Simulation summary

According to DFT-PBE, the (11-20) surface of Li3LaCSe [P3m1] (8.1 Å film) has a calculated band gap of 1.1 eV.

According to PBE+D3(BJ), neutral $\mathrm{Vac_{S}}$ (site 1 of 8) in VW$_2$NbS$_8$ [P3m1] (relative to the pure elements, supercell of 36 atoms) has a formation energy of 3.6 eV.

At the DFT-HSE06 level, a 2D sheet of 1T-hafnium diselenide (number of layers: 4) shows a calculated smallest direct gap of 2.159 eV. In experiments on bulk HfSe2 (1T, P-3m1), the smallest direct gap is 2.02 eV (reflectivity).

According to optB88-vdW, neutral $\mathrm{V_{Ta}}$ in TaMoS$_4$ [P$\bar{6}$m2] (biaxially strained by +1% in the (0001) plane, supercell of 24 atoms, pure-element chemical potentials) (remark: doubtful: it includes the strain energy of another functional's geometry) has a formation energy of 5.1 eV.

According to PET-MAD-S 1.6 (machine-learned potential), Cd$_6$S$_5$Se [P1] has a volume of 26 Å³ per atom.

At the PBE+D3(BJ) level, a 2D sheet of HfSeTe [P3m1] (number of layers: 2) shows a density of states at the Fermi level of 0.249 states/eV per atom.

At the DFT-PBE level, $\mathrm{Pt_{Pd}}$ in δ-Pd$_2$Al$_3$ (1 out of 12) shows a density of states within about 0.4 eV of the Fermi level of 0.243 states/eV per atom.

According to HSE06@PBE, a 2D sheet of ordered In$_{0.5}$Ga$_{0.5}$S$_{0.5}$Se$_{0.5}$ [P3m1] (number of layers: 4) has a calculated smallest direct gap of 1.533 eV.